Calculated properties

With GGA-PBE, we obtain for Sc3Al2BN6 [No. 156] (on the lattice of Ga3Al2BN6) a calculated band gap of 2.8 eV.

Calculations on a 2D form of NiPd5Br2 with GGA-PBEsol yield a net magnetization of 0.3 μB per atom.

Calculations on Sr2TiSnO6 [No. 87] with PBE0 yield a calculated band gap of 5.5 eV.

Calculations on ZrVS4 [No. 7] (spins ferromagnetic) with GGA-PBEsol yield a unit-cell edge length a of 5.860 Å, a unit-cell parameter b of 6.150 Å, a unit cell dimension c of 5.827 Å, a volumetric mass density of 4.278 g/cm3, a mean NN distance of 2.397 Å and a β (conventional cell) of 91.55 degrees.

Calculations on Na2HI [No. 123] (at 1 GPa) with revPBE yield a CBM effective mass of 0.48 m_0.

Experiment gives Al2CO (wurtzite type, P63mc) a density of 3.09 g/cm³ (X-ray density, x-ray diffraction). With GGA-PBE, we obtain for Al2CO [P-6m2] a volumetric mass density of 3.182 g/cm3, a mean NN distance of 2.006 Å, a unit-cell edge length a of 3.475 Å, a unit cell dimension c of 4.091 Å and a mean bond length between the Al site and its 4 nearest neighbours of 2.016 Å.

Calculations on PbSi4C4Sn [No. 156] (+0.8% biaxial strain in the (0001) plane) with rev-vdW-DF2 yield a unit-cell edge length a of 3.225 Å, a unit cell dimension c of 16.82 Å, a volumetric mass density of 5.329 g/cm3, a mean NN distance of 2.005 Å, a shortest Sn–neighbor distance in the first coordination shell of 2.090 Å and a largest Sn–ligand distance in the first coordination shell of 2.217 Å.

With GGA-PBE, we obtain for PtNiSi [No. 216] a formation enthalpy of -0.6 eV per atom.

When CaCl2 (Pnnm) is measured, the band gap is 10.5 eV (single crystal, XPS and quantum yield). Calculations on calcium chloride (CaCl2) [No. 225] with GW (G0W0 from PBE) yield a calculated band gap of 7.6 eV.

Calculations on Ga2NP [No. 6] (-2% biaxial strain in the (100) plane) with GGA-PBEsol yield a unit-cell edge length a of 6.171 Å, a unit-cell parameter b of 3.435 Å, a unit cell dimension c of 11.36 Å, a volumetric mass density of 5.086 g/cm3, a mean NN distance of 2.058 Å and a shortest N–neighbor distance in the first coordination shell of 1.929 Å.

Calculations on CdZnTe2 [No. 160] with AM05 yield a mean atomic volume of 32 Å3/atom.

When unstrained Mo3Pt (Pm-3n) is measured, the volume is 15.50 Å³/atom (diffraction). Calculations on A15 Mo3Pt (-0.8% uniaxial strain along [111]) with GGA-PBEsol yield a mean atomic volume of 15 Å3/atom.